DFT results

r2SCAN+rVV10 gives Na6Mg(SO4)4 (P1) a volume of 12.2 Å3/atom. In the lab, Na6Mg(SO4)4 (P21/c) shows a volume of 12.57 Å³/atom (diffraction).
hybrid DFT (HSE06) predicts that the lanthanum niobium oxide La3NbO7 (No. 63) has a volume of 14.9 Å3/atom. In experiments on it, the volume is 15.01 Å³/atom (diffraction).
DFT (r2SCAN) predicts that the aluminum iridium oxide AlIr2O6 (No. 136) has a formation energy ΔEcp relative to the most competing phases of -9 meV per atom and a density of states at the Fermi level of 0.35 per eV per atom.
DFT (r2SCAN) gives the titanium niobium carbide Ti4NbC4 (No. 87) a shear modulus of 159 GPa and a Young modulus of 384 GPa.
DFT (r2SCAN) predicts that CsAgHfTeS2 (P21/m) has a volume of 28.2 Å3/atom.
DFT (r2SCAN) gives the gallium aluminum nitride GaAl2N3 (No. 169) a bulk modulus K of 206 GPa.
DFT (r2SCAN) predicts that Hf3TiTa4Si9P3S4 (No. 99) has a formation energy per atom of -0.89 eV atom⁻¹.
RPBE gives the (001) facet of Nb-Cu-Ag compound NbCuAg (No. 67) (slab: large) a DFT (RPBE) adsorption energy for O* of 2.23 eV.
DFT (r2SCAN) gives ordered Sc0.875Al0.125N (No. 166) a total magnetic moment per atom of 0.00 μB per atom.
r2SCANh gives Bi8Ga14TiRuO36 (No. 3) a computed Eg (with SOC) of 1.24 eV and a formation energy ΔEcp relative to the most competing phases of 28 meV per atom.
r2SCAN+U gives BaSrLaFe2O6F (P4/nmm) a total magnetic moment per atom of 0.00 μB per atom.
r2SCAN+rVV10 gives GaB2 (P6/mmm) a formation energy per atom of 0.39 eV atom⁻¹.